GeBi2Te4, sheet, +1% uniaxial strain along a shortest lattice vector | SCAN (remark: doubtful) | electron affinity (EA): 4.40 eV
Ga2AlP2Sb (P3m1) | BLYP (remark: doubtful: it includes the strain energy of another functional's geometry) | E_form: -0.38 eV atom⁻¹
orthorhombic CrMoO6 (Amm2), (001) plane strained biaxially by -0.75% | LAK | harmonic mean of the directional hole effective masses: 1.523 mₑ
monoclinic Ni3CoSi4 (Pm), strained +3% in shear between [100] and [010] | DFT (PBE) | theoretical energy band gap: 0.00 eV
CaIrO3-type Ga2O3 (Cmcm) | DFT (PBEsol) | lowest zone-centre optic mode frequency (negative when imaginary): -52.30 cm⁻¹ | orientationally averaged electronic relative permittivity εr,∞: 5.108 | isotropically averaged refractive index n(λ → ∞): 2.260; vs lab value: Ga2O3 (C2/m): electronic permittivity 3.72 (square of refractive index), refractive index 1.84 (single crystal, at 980 nm, lower of two values)
TaWS2Se2, sheet, +1.5% biaxial strain in its plane | DFT (PBE) | DOS within ~0.2 eV of EF: 0.451 states/eV per atom
BiSbSe3, two-dimensional (2D) nanosheet | PBE+D3 | theoretical smallest valence-to-conduction band gap at the same k-point: 1.103 eV
orthorhombic MoNb5N6 (Amm2) | rev-vdW-DF2 (remark: doubtful: it includes the strain energy of another functional's geometry) | E_form: -1.19 eV atom⁻¹
MoVP2F2 (P-6m2) | r2SCAN+rVV10 | net magnetic moment μ: 0.11 μB/atom
monoclinic NiPdGe2 (P2_1/m), [010] axis strained uniaxially by -2.25% | DFT (PBE) | DOS within ~0.2 eV of EF: 0.353 states/eV per atom
pyrite IrTe2 | DFT (PBE) | atomic volume: 23.3 Å³ per atom; vs lab value: IrTe2 (C2): volume 23.77 Å³/atom (100 K, diffraction)
HfZrN2 (P-6m2), on the lattice of HfTiN2 | rSCAN | DOS at EF: 0.236 states/eV per atom